{"formula": "NaCrTe2", "sg": "#227", "xc": "r2SCAN+rVV10", "average volume per atom [Å3/atom]": 25}
{"formula": "Bi2CuGaO6", "sg": "R3", "xc": "hybrid DFT (HSE06)", "average volume per atom [Å3/atom]": 12}
{"formula": "AuSiNS", "sg": "#126", "xc": "r2SCAN+rVV10", "average volume per atom [Å3/atom]": 17}
{"formula": "La2MgMnO6", "sg": "R-3", "xc": "r2SCAN+U", "average volume per atom [Å3/atom]": 12}
{"formula": "HfZr2C", "sg": "#70", "xc": "DFT (r2SCAN)", "average volume per atom [Å3/atom]": 19}
{"formula": "Au2SnMoS6", "sg": "#44", "xc": "r2SCAN+rVV10", "average volume per atom [Å3/atom]": 31}
{"formula": "NbIn5Al", "sg": "#63", "xc": "DFT (r2SCAN)", "average volume per atom [Å3/atom]": 24}
{"formula": "Ta13Ge2", "sg": "#58", "case": "spin-paired calculation", "xc": "DFT (r2SCAN)", "average volume per atom [Å3/atom]": 18}
{"formula": "NiNb8Si2Te8", "sg": "I222", "xc": "r2SCAN+rVV10", "average volume per atom [Å3/atom]": 24}
{"formula": "CO2", "sg": "P21", "xc": "optB86b-vdW", "average volume per atom [Å3/atom]": 11, "experiment": "CO2 (Pa-3): volume = 14.82 Å³/atom (150 K, diffraction)"}
{"formula": "Al5BiP4", "sg": "#4", "xc": "DFT (r2SCAN)", "average volume per atom [Å3/atom]": 22}
{"formula": "Cu2RuO3", "sg": "#12", "xc": "DFT (r2SCAN)", "average volume per atom [Å3/atom]": 11}